DFT results

SnPbZrTiO6 (space group Imm2), -1.2% biaxial strain in the (001) plane | r2SCAN meta-GGA | lattice constant a: 5.551 Å | lattice constant b: 5.610 Å | lattice constant c: 8.827 Å | density: 6.777 g/cm³ | mean distance to the nearest neighbour: 2.014 Å | shortest distance from O to its first shell of neighbours: 1.769 Å
L10 AuCu (space group P4/mmm), +0.5% biaxial strain in the (001) plane | DFT (PBEsol) | lattice constant a: 2.814 Å | lattice constant c: 3.654 Å | density: 14.95 g/cm³ | mean distance to the nearest neighbour: 2.702 Å | shortest distance from Au to its first shell of neighbours: 2.702 Å | longest distance from Au to its first shell of neighbours: 2.814 Å; vs observed: unstrained AuCu (tetra-auricupride, P4/mmm): density 15.03 g/cm³; unstrained AuCu (P4/mmm): a = 2.8, c = 3.67 Å (diffraction)